First-principles data

Q: What does r2SCAN+rVV10 on rev-vdW-DF2 geometries give for an ordered monolayer of the alkene C9H10 (Si-H* + R-CH=CH2 → Si-CH2CH2R*, R = benzyl) on H/Si(111) (1 ML, on-top sites) (3.91 molecules per square nanometre, with 2 in the computational cell) (remark: not checked against measurements)?
A: The energy change per molecule on reaction of the gas with the uncoated surface (negative if energy is released) is -1.91 eV.

Q: What does DD-PBE0 on HSE06 geometries give for Au_Al in w-AlN (charge 0, spin 1, about C1 symmetry, nucleus: N with 3 Al at 1.83 to 1.88 Å and 1 Au at 2.12 Å, 2.12 Å from the atom with the most spin)?
A: The ¹⁴N Fermi contact hyperfine constant is 4.09 MHz, the nitrogen-14 anisotropic hyperfine parameter (A∥ − a)/2 is 4.46 MHz, the ¹⁴N nuclear quadrupole coupling constant is 2.62 MHz and the local spin population from Voronoi analysis is 0.207 electrons.

Task: estimate the r2SCAN on HSE06 geometries result for a C_i-Ti_Si pair in 4H-SiC (4H polytype, charge +1, spin 1/2, on the quasi-cubic site of Si, about Cs symmetry, nucleus: Si with 4 C at 1.78 to 1.86 Å, 2.79 Å from the atom with the most spin) (remark: this charge is never the stable one; the isotropic part lacks core polarization).
Answer: isotropic part of the ²⁹Si hyperfine tensor -62.2 MHz and A_dip(²⁹Si) (A∥ = A_iso + 2A_dip) -11.5 MHz

Task: estimate the rev-vdW-DF2 result for the reaction AlH(CH3)2* → Al(CH3)2* + H* on Al-terminated γ-TiAl(110) precovered with 7.3 Br per nm² (lateral cell area: 1.37 nm²) (remark: this method missed its lab check on clean surfaces' barriers; the layer has a lower arrangement that the search missed; the barrier may be too high, as the path starts above the reactants' lowest state; the saddle has no imaginary mode on a rigid slab; the surface itself rearranges; may include a further rebuilding of the surface; any barrier to entering the layer is left out).
Answer: apparent activation energy relative to the gas-phase reactant -0.62 eV

Task: estimate the RPBE result for monoclinic Ni3Sn4 [C2/m].
Answer: unit-cell parameter a 12.4188 Å, b-axis length 4.139 Å and unit-cell edge length c 5.3207 Å
In experiments on it, a = 12.214, b = 4.06, c = 5.219 Å (diffraction, on the paper's own axes).

Q: What does r2SCAN molecular dynamics give for the recoil ejection of GaCl from the surface of a-InGaZnO4 with OH (reconstructed) + 1.7 HCl nm⁻² (simulated at 0 K in a 1.16 nm² cell, one trajectory: GaCl (3 Ga-O bonds to the surface, Ga 1.71 Å below the highest atom) kicked as a whole along the outward normal with 9.045 eV, the departing fragment being the kicked atoms plus any ligands held on them, less any that have broken away) (remark: may be off, as the trajectory didn't conserve energy well; a learned potential made the glass)?
A: The peak force opposing the fragment's departure is 5.02 eV/Å and the rise of the departing fragment at the greatest force is 1.10 Å.

Task: estimate the r2SCAN meta-GGA result for Be-doped antipolar orthorhombic Pbca Hf0.5Zr0.5O2 with 3.12% Be on the cation sites and 1.56% charge-compensating O vacancies on the O sites (in-plane cell vectors of the polar phase's (111) plane scaled by 0% biaxial strain, own orientation of lowest energy, one special quasi-random Zr16Hf15BeO63 cell) (remark: not checked against measurements).
Answer: relative energy (polar Pca2_1 film = 0) -1.0 meV per formula unit

Q: What does r2SCAN + harmonic transition-state theory give for a Si dangling bond (backed by two Si and one Ge, a model of the Pb1 centre) near the interface of SiO2 on Si0.75Ge0.25(001) with the in-plane lattice parameter of the Si0.75Ge0.25 fixed to that of Si (1.0 Å into the Si0.75Ge0.25 from interface 1, total charge 0, reaction: Si-Cl + H2O → Si-OH + HCl) (remark: one path at one site in one model; an end point may not be fully relaxed; only H's modes are counted, with one too many at the saddle; no tunnelling; not checked against measurements)?
A: The factor by which the forward reaction is faster with hydrogen than with deuterium at 125 °C is 1.0, the factor by which the forward reaction is faster with hydrogen than with deuterium at 400 °C is 1.0, the reverse-rate isotope ratio, H over D, at T = 125 °C is 0.4 and the reverse-rate isotope ratio, H over D, at T = 400 °C is 0.6.

Q: What does rev-vdW-DF2 give for MoO2I2 adsorbed on I-precovered Mo(110) with 5.3 I atoms per nm² (lateral cell area: 1.12 nm²) (remark: this method missed its lab check on clean surfaces; the layer rearranges into a higher form than its reference, and a lower one may exist)?
A: The surface binding energy of the adsorbate, E_b (negative if bound) is -3.22 eV.

Q: What does DFT-LDA give for rock salt AlN with As on 2.08% of the anion sites (stress-free, Al48N47As cell) (remark: not checked against measurements)?
A: The a lattice parameter is 4.044 Å.

Q: What does HSE06 hybrid DFT give for Pt_Ga in zinc blende GaP [F-43m] (overall spin moment 0 μB when the defect charge is -1, 1 μB when it is -2) (remark: the spin is unsure)?
A: The (−1/−2) thermodynamic transition level above the valence band edge is 1.51 eV and the (−1/−2) thermodynamic transition level below the conduction band edge is 0.75 eV.

Q: What does HSE06 on r2SCAN geometries give for an O atom (bonded to 2 Ga and 1 Zn; 3.91 Å from the defect) at interstitial H (charge +1; as a hydroxyl; nearest metals Ga at 2.4 Å, Ga at 2.4 Å, Ga at 2.7 Å, In at 3.1 Å and Ga at 3.1 Å) in amorphous In-Ga-Zn-O (In:Ga:Zn = 1:4:1) (remark: such values missed their lab check; a learned potential made the glass)?
A: The ¹⁷O quadrupolar coupling constant C_Q is -5.01 MHz.

Task: estimate the RPBE ΔSCF on r2SCAN+rVV10 geometries result for an O atom (bonded to N) of intact adsorbed Co(CO)3(NO) on (0001) face of ruthenium with 25% of its hcp hollows filled by oxygen in a 2×2 superstructure (adsorbate coverage of 0.99 per nm²) (remark: its lab check passed, but had no case like this).
Answer: BE(O 1s) relative to the Fermi edge with single-line experimental calibration 532.59 eV

Q: What does PBEsol on HSE06 geometries give for Hf on Y's site next to N on O's site in cubic Y2O3 [Ia-3] (charge -1, spin 1/2, on the Y site with 6 O at a mean 2.28 Å, about C1 symmetry, nucleus: Y with 6 O at 2.24 to 2.36 Å, 3.8 Å from the atom with the most spin) (remark: hardly checked against measurements for such a metal; the orbital term is left out, and may be large; the isotropic part lacks core polarization)?
A: The ⁸⁹Y Fermi contact coupling a_iso is -29.1 MHz and the ⁸⁹Y uniaxial hyperfine constant (A∥ − a_iso)/2 is -2.79 MHz.

Task: estimate the HSE06 on r2SCAN+rVV10 geometries result for wurtzite AlN co-doped with 12.5% Mg and 12.5% Zr on the cation sublattice, with the dopants restricted to every other basal plane (fully relaxed Al36Mg6Zr6N48 supercell) (remark: this method missed its lab check).
Answer: calculated bandgap (counting any defect levels) 3.49 eV

Q: What does r2SCAN with semicore states give for a Zn atom (bonded to 5 O at 1.90 to 2.23 Å) in amorphous In-Ga-Zn-O (In:Ga:Zn = 2:1:2) (melt-quench model no. 6, without defects) (remark: such values missed their lab check; a learned potential made the glass)?
A: The ⁶⁷Zn NMR quadrupolar coupling parameter C_Q is 26.8 MHz.

Task: estimate the HSE06 hybrid DFT result for Be on Zn's site in Zn2SnO4 [P4122] (on the 4a site with 6 O neighbours at a mean 2.13 Å) (remark: a charge may not be stable).
Answer: luminescence band width at 300 K for capture of an electron by the defect with charge +1 0.67 eV

Task: estimate the RPBE result for a Zr monomer on Pd(111) (remark: the same calculation in r2SCAN+rVV10 missed its lab check on metal adatoms; the slab's magnetism may be an artefact).
Answer: adatom adsorption energy, E_ads = E(slab+atom) − E(slab) − E(atom) -6.746 eV

Q: What does HSE06 hybrid DFT give for a regular Zn atom (as a self-trapping site) near the interface of amorphous Al2O3 on amorphous InGaZn4O7 (layer: amorphous InGaZn4O7, distance from interface 2: 0.4 Å, bonded atoms: 4 O) (remark: one site in one model)?
A: The net spin magnetic moment in charge state 0 is 0.00 μ_B.

Task: estimate the r2SCAN meta-GGA result for La on Zr's site next to a vacancy of O in HfZrO4 [Pc] (on the O site with 1 Hf + 2 Zr neighbours at a mean 2.11 Å, net spin 1 μB at charge 0 and 0 μB at charge -1) (remark: such barriers missed their lab check, and real ones can be far lower).
Answer: classical barrier for electron capture at charge state 0 (configuration-coordinate diagram) 0.00 eV and electron capture barrier from Marcus theory (initial charge state 0) 0.00 eV

Task: estimate the LAK on r2SCAN geometries result for an In atom (neighbours O at 2.04, 2.11 and 2.11 Å; nearest metal Zn at 2.97 Å; 1.75 Å from the defect) with the most spin in its sphere at an O vacancy holding one H (charge 0; as H on metal; the missing O was bonded to 2 In and 2 Zn; nearest metals In at 1.7 Å, In at 2.1 Å, Zn at 2.5 Å, Zn at 2.7 Å and Zn at 2.9 Å) in amorphous In-Ga-Zn-O (In:Ga:Zn = 5:1:6) (remark: a learned potential made the glass; it may ionize in a larger cell; this form is never the stable one in HSE06).
Answer: atomic s spin population ρ_s in the PAW sphere 0.148 electrons, p-orbital spin population in the atom's PAW sphere 0.107 electrons and d contribution to the atomic spin moment inside the PAW sphere -0.003 electrons

Task: estimate the r2SCAN meta-GGA result for an O atom (bonded to 4 Zn; 2.86 Å from the defect) at an O vacancy with one H 2.3 Å away (charge -1; as H on metal; the missing O was bonded to 2 Ga and 1 Zn; the metals nearest to the vacant site are Ga at 1.6 Å, Ga at 1.8 Å, Zn at 2.5 Å, Zn at 2.9 Å and Zn at 3.3 Å) in gallium zinc oxide (amorphous, 1 Ga per 5 Zn) (remark: such values missed their lab check; a learned potential made the glass; metals trap two of the electrons, and in HSE06 such forms are almost never as stable as charge +1; the sign means little, as η is near 1).
Answer: ¹⁷O quadrupolar coupling constant C_Q 1.27 MHz and quadrupole asymmetry parameter η 0.95

Q: What does ωB97M-V//r2SCAN+rVV10 give for O2 on clean tetragonal SrTiO3(001) with an outermost TiO2 layer (associative (non-dissociative) adsorption at 0.83 nm⁻²) (remark: not checked against measurements; the real surface's reconstruction is left out)?
A: The adsorption energy, negative when adsorption is favourable is -0.21 eV.

Task: estimate the RPBE//rev-vdW-DF2 result for AlCl3I* dissociating to AlCl3* + I* on Al/Cu-terminated η2-CuAl(001) (b < c < a) (remark: this method puts whole depositions too far uphill).
Answer: energy change of the surface reaction, each species adsorbed on its own -0.58 eV

Task: estimate the GGA-PBEsol result for the polar Pca2₁ phase of ZrO2 with 6.25 cat.% Ca and 6.25 cat.% Mo (zero external stress, single Zr28Ca2Mo2O64 SQS cell, concerted ferroelectric switching via tetragonal geometry) (remark: not checked against measurements; probably an upper bound).
Answer: energy barrier for polarization reversal 20.3 meV per formula unit

Task: estimate the r2SCAN meta-GGA result for a Zn atom (bonded to 4 O; 2.97 Å from the defect) at interstitial H (charge -1; as a hydroxyl; nearest metals Ga at 2.3 Å, Ga at 2.5 Å, Ga at 2.5 Å, Zn at 3.0 Å and Zn at 3.5 Å) in amorphous Ga-Zn oxide (Ga:Zn = 1:2) (remark: not checked against measurements; a learned potential made the glass; metals trap two of the electrons, and in HSE06 such forms are almost never as stable as charge +1; without the cell's charged background, about 0.2 eV higher per unit of positive charge; with the core hole its sign may differ).
Answer: Zn 1s XPS binding energy shift (initial-state approximation) referenced to the mean of all Zn sites in the defect-free film -0.32 eV and initial-state Zn 1s core-level binding energy shift relative to the same atom in the defect-free structure 0.28 eV

Task: estimate the PBEsol on r2SCAN+rVV10 geometries result for a BaTiO3-based perovskite alloy with 2 Ca on the Ba sublattice and 2 Zr on the Ti sublattice per 8 formula units (solid solution modeled by a single SQS, zero applied stress, Cm space group, a ≤ b ≤ c in pseudocubic notation) (remark: this method missed its lab check; its symmetry isn't settled).
Answer: ε_∞ along a 5.55, ion-clamped dielectric constant along b 5.55 and electronic (ion-clamped) permittivity along c 5.15

Task: estimate the r2SCAN+rVV10 result for a free-standing (111) film of 6 cation layers cut from polar orthorhombic (Pca21) HfO2 (polar axis c, with 1 × (OH⁻ added on the positive face and H⁺ added on the negative face), doped with 1 Al for Hf and 1 interstitial H per 45 Å² cell, dopants in the outermost cation layer at the polarization's negative face) (remark: not checked against measurements; includes a lasting rearrangement of the host).
Answer: solution energy (corundum and H2O consumed, monoclinic HfO2 formed) -0.213 eV per Al

Q: What does r2SCAN meta-GGA give for Ar diffusion in bulk Rh (remark: this method missed its lab check)?
A: The energy barrier for migration of the pair formed by Ar on a Rh site and a Rh vacancy is 2.35 eV.

Q: What does RPBE-D3//r2SCAN+rVV10 give for BCl3 adsorbed on hydroxylated α-Al2O3(1-102), with 4.1 terminal OH and 4.1 bridging OH per nm² (associative (non-dissociative) adsorption at 0.82 nm⁻²) (remark: not checked against measurements)?
A: The adsorption energy, negative when adsorption is favourable is -1.52 eV.

Q: What does DD-RSH-CAM give for Pb_Cd in cubic ordered Mg0.75Cd0.25Te [P-43m] (ordered alloy) (remark: spin-orbit coupling matters here, and is left out)?
A: The (+2/+1) thermodynamic transition level above the valence band edge is 0.57 eV, the (+2/+1) thermodynamic transition level below the conduction band edge is 2.78 eV, the (+1/0) thermodynamic transition level above the valence band edge is 1.11 eV and the donor ionization energy (+1/0) is 2.25 eV.

Task: estimate the LAK on r2SCAN geometries result for a Ga atom (bonded to 4 O at 1.85 to 1.89 Å) in indium gallium oxide (amorphous, 3 In per 1 Ga) (melt-quench model no. 7, without defects) (remark: such values missed their lab check; a learned potential made the glass).
Answer: ⁷¹Ga NMR quadrupolar coupling parameter C_Q -9.5 MHz